DFT results

Formula & Space group & Case & Method & Result & observed \\
\hline
half-Heusler ErPdSb & - & substitutional Au impurity at the Pd site (AuPd), 1 of 8 replaced & PBEsol & lattice constant a 6.531 angstrom; doped-site bond distance d$_{avg}$, averaged over the 8 nearest neighbours 2.874 angstrom; ΔV/V (per-atom volumes) 0.887 % & - \\
TaIrSi & Pnma, No. 62 & - & r2SCAN & lattice constant a 6.399 angstrom; lattice constant b 3.781 angstrom; lattice constant c 7.275 angstrom & a = 6.381, b = 3.787, c = 7.268 Å (diffraction, on the paper's own axes) \\
Ni4AgIn & F-43m & Co substituting for Ni, 1 in 16 & PBEsol & lattice constant a 6.758 angstrom; doped-site bond distance d$_{avg}$, averaged over the 6 nearest neighbours 2.368 angstrom & - \\
Ag$_3$O & P-31m, No. 162 & - & r2SCAN & lattice constant a 5.324 angstrom; lattice constant c 4.968 angstrom; D$_{calc}$ 9.247 g/cm^3; average nearest-neighbor distance ⟨d$_{NN}$⟩ 2.302 angstrom; mean nearest-neighbour (NN) distance of silver for a coordination number of 2 2.302 angstrom & a = 5.318, c = 4.951 Å (diffraction) \\
trigonal BaSi2 & P-3m1 & Ca substituting for Ba, 11.1% Ca & r2SCAN & lattice constant a 4.041 angstrom; lattice constant c 5.348 angstrom; doped-site bond distance d$_{avg}$, averaged over the 6 nearest neighbours 3.256 angstrom; ΔV/V (per-atom volumes) -1.344 % & - \\
In$_6$N$_2$P$_3$As & Cm, No. 8 & - & r2SCAN & lattice constant a 6.858 angstrom; lattice constant b 11.96 angstrom; lattice constant c 6.891 angstrom & - \\
4H-SnS2 & P63mc & B substituting for Sn, 1 in 8 & r²SCAN+rVV10 & lattice constant a 3.622 angstrom; lattice constant c 12.08 angstrom; doped-site bond distance d$_{avg}$, averaged over the 6 nearest neighbours 2.707 angstrom; ΔV/V (per-atom volumes) -1.029 % & - \\
MnAgAl$_2$ & P4/mmm, No. 123 & - & r2SCAN & lattice constant a 2.814 angstrom; lattice constant c 7.553 angstrom & - \\